In experiments on unstrained Ta2O5 (phase not stated), the band gap is 4.2 eV (300 K). When Ta2O5 [No. 59] (+2.4% biaxial strain in the (001) plane) is calculated with HSE06@PBE, the calculated electronic band gap is 3.94 eV.
We ran DFT (PBE) on NbHfCaLiO6 [No. 216] and found that its calculated electronic band gap is 2.63 eV.
We ran r²SCAN+rVV10 on MoW2Si6 [No. 21] (remark: doubtful: so small a gap may close between the k-points) and found that its calculated electronic band gap is 0.02 eV.
When AlGaInP3 [No. 8] (at 4 GPa) is calculated with DFT (PBEsol), the calculated electronic band gap is 1.38 eV.
When ScInTe2Se [P2/m] is calculated with AM05, the calculated electronic band gap is 0.00 eV.
We ran DFT (PBEsol) on Al3Ga2InN6 [No. 156] (-1% uniaxial strain along [0001]) and found that its calculated electronic band gap is 1.24 eV.
In the lab, Sn2Cs2Br3I3 (alloy, Pm-3m) shows a band gap of 1.56 eV (diffuse reflectance). When Sn2Cs2Br3I3 [No. 47] is calculated with WC, the calculated electronic band gap is 0.32 eV.
We ran HSE06@PBE on ordered Hf0.5Zr0.5O2 [No. 59] (+3% uniaxial strain along [010], other dimensions held) and found that its calculated electronic band gap is 5.98 eV.
When In4TeSeS2 [No. 156] (+3% biaxial strain in the (0001) plane, other dimensions held) is calculated with HSE03 (remark: doubtful: the step to a band edge, which was taken from another method's bands, may not hold here), the calculated electronic band gap is 0.42 eV.
When V2MgO6 [No. 12] is calculated with HSEsol, the calculated electronic band gap is 3.88 eV.
When NiPtHf2Ge2 [No. 115] is calculated with GW (G₀W₀@PBE), the calculated electronic band gap is 0.71 eV.
We ran HSE06 hybrid DFT on VTlO3 [No. 57] and found that its calculated electronic band gap is 3.94 eV.